Calculated properties

compound & symmetry & system & method & remark & result & measured \\
\hline
MgLa2TiO6 & #148 & - & RS-DDH & - & theoretical lowest direct band-gap energy E_dir 5.309 eV & - \\
Cu3Co2PtNi2 & #69 & - & GGA-PBEsol & - & polycrystalline longitudinal sound velocity 5.285 km s⁻¹; S-wave velocity of the polycrystalline material 2.666 km s⁻¹; θ_D from the mean sound velocity 394.8 K & - \\
NaIF & #139 & - & SCAN & - & electron effective mass m* 0.58 m_0 & - \\
C6H9N3S2 & P21 & - & r2SCAN+D3(BJ) & - & V/N 11.3 Å³/atom & - \\
Bi2ScSbTe6 & #6 & - & r2SCAN+rVV10 & - & V/N 33.4 Å³/atom & - \\
C10H4F2O2Se & #62 & - & PBEsol+D3(BJ) & doubtful: it includes the strain energy of another functional's geometry & enthalpy of formation -0.23 eV per atom & - \\
MgHfPtZn & #131 & +3.6% (001) biaxial strain, out-of-plane dimension fixed & r²SCAN & - & theoretical E_g 0.00 eV & - \\
USi3 & Pm-3m & +0.5% biaxial strain in the (001) plane & HSE06 & - & theoretical E_g 0.00 eV & unstrained USi3 (cubic, Pm-3m): band gap 0 eV (metallic, no gap) \\
PdS6Br2 & P-1 & - & r2SCAN+rVV10 & - & theoretical E_g 1.20 eV & - \\
Ti5VFe6 & #71 & - & SevenNet-l3i5 (machine-learned potential) & - & G_VRH 50.77 GPa; Young's modulus (Voigt–Reuss–Hill average) 140.7 GPa; VRH Poisson's ratio 0.385; polycrystalline longitudinal sound velocity 6.348 km s⁻¹; S-wave velocity of the polycrystalline material 2.743 km s⁻¹; θ_D from the mean sound velocity 394.1 K & - \\
SrTiF6 & R-3m & - & HSE06+BSE & - & exciton binding energy (lowest direct state) 2.917 eV; energy of the lowest optically active exciton 4.465 eV; refractive index n at 589 nm with electron-hole interaction 1.666 & - \\
MnIr4CuGe2 & P4/mmm & - & GGA-PBEsol & not the ground state; doubtful & total magnetic moment per atom 0.00 μB per atom & - \\
CrSCl & #156 & at 4 GPa & rev-vdW-DF2+SOC & - & largest local magnetic moment (spin contribution) 2.882 μB; largest magnitude of the atomic orbital moment μ_L 0.016 μB & - \\
Ta2Pd3Au4 & #12 & - & r²SCAN & - & average distance from the Ta site to its 12 nearest neighbors 2.841 Å & - \\
corundum-type In2O3 & R-3c & - & MACE-MPA-0 (machine-learned potential) & - & V/N 13.2 Å³/atom & volume 12.61 Å³/atom (diffraction) \\
SrZn2O3 & #71 & - & HSE06 & - & theoretical lowest direct band-gap energy E_dir 3.619 eV; orientationally averaged effective hole mass (harmonic average) 0.983 m_0; G_VRH 59.98 GPa; Young's modulus (Voigt–Reuss–Hill average) 156.0 GPa; VRH Poisson's ratio 0.300; polycrystalline longitudinal sound velocity 5.935 km s⁻¹ & - \\